First-principles data

r2SCAN, at 300 K with vibrations run on orthorhombic perovskite strontium hafnate (space group Pnma) finished: phonon-corrected volume V at 300 K from the r2SCAN meta-GGA = 13.79 Å^3/atom
r2SCAN+rVV10 run on Si5B11C5P11 (space group Pmm2) finished: average volume per atom = 11.2 Å^3/atom
r²SCAN run on Sc4N3 (space group R-3m) finished: average volume per atom = 13.4 Å^3/atom
DFT-LDA run on CsCu7Sn8 (space group P-3m1) finished: theoretical density = 7.70 g/cm3, energy relative to competing phases = 43 meV/atom, DOS at E_F = 0.35 per eV per atom
r2SCAN+rVV10 run on CaSnTe2 (space group R-3m) finished: enthalpy of formation = -1.05 eV per atom
r2SCAN+U run on LiNiO2 (space group C2/m) finished: elastic shear modulus = 83 GPa, Young's modulus (Y) = 207 GPa
optB86b-vdW run on barium iodide (space group P-3m1) finished: average volume per atom = 50.5 Å^3/atom [expt.: BaI2 (Pnma): volume = 42.18 Å³/atom (diffraction)]
HSE run on RuOsSi3 (space group Pbcn) finished: calculated minimum direct energy gap = 1.33 eV, calculated band gap with SOC = 1.29 eV
the study of a defect (r2SCAN, along one configuration coordinate) run on KScSe2 (space group R-3m), As on Se's site finished: room-temperature linewidth of the acceptor emission band = 0.38 eV, HR factor of the defect = 17.8
r²SCAN run on MgZnS2 (space group P-4m2) finished: theoretical density = 3.03 g/cm3, energy relative to competing phases = 31 meV/atom, E_coh per atom = 3.57 eV per atom
HSE run on Bi2Te3 (space group Fddd) finished: calculated energy band gap = 0.52 eV [expt.: Bi2Te3 (R-3m): band gap = 0.13 eV (298 K)]
r²SCAN run on double perovskite calcium orthotellurate (101) surface finished: surface formation energy = 1.25 J m⁻²